Crystal & Space group & Case & Theory & Volume [Å³/atom] & expt. \\
\hline
CdHgBr4 & P-4m2 & +1% biaxial strain in the (001) plane & PBE+D3(BJ) & 33.2 & - \\
In3As2Sb & P3m1 & -1.5% uniaxial strain along [11-20] & DFT (PBEsol) & 30.2 & - \\
Sm₃TbFe₄O₁₂ & No. 111 & - & PBE+U & 11.7 & - \\
NbZrTiN₃ & No. 156 & - & PET-OMat-S (machine-learned potential) & 10.9 & - \\
ordered Ge₁.₅Si₁.₅N₄ & No. 174 & +3% biaxial strain in the (0001) plane & DFT (PBEsol) & 11.9 & - \\
Zn₃InAlO₆ & No. 160 & - & SevenNet-0 (machine-learned potential) & 12.0 & - \\
Ni₃Fe & No. 139 & - & CHGNet 0.3.0 (machine-learned potential) & 11.0 & Ni3Fe (Pm-3m): volume = 11.14 Å³/atom (diffraction) \\
Hf₃SnO₈ & No. 12 & - & DFT (PBEsol) & 12.3 & - \\
WP & P63/mmc & - & DFT (PBEsol) & 14.2 & WP (Pnma): volume = 14.39 Å³/atom (diffraction) \\
wurtzite InSb & - & -2% biaxial strain in the (0001) plane & TPSS & 34.9 & unstrained InSb (F-43m): volume = 34.12 Å³/atom (diffraction) \\
WGeSiO₆ & No. 3 & -2% biaxial strain in the (001) plane & PET-MAD-S 1.6 (machine-learned potential) & 15.2 & - \\
Au & Fm-3m & - & r2SCAN+rVV10 & 17.4 & volume = 16.96 Å³/atom (diffraction) \\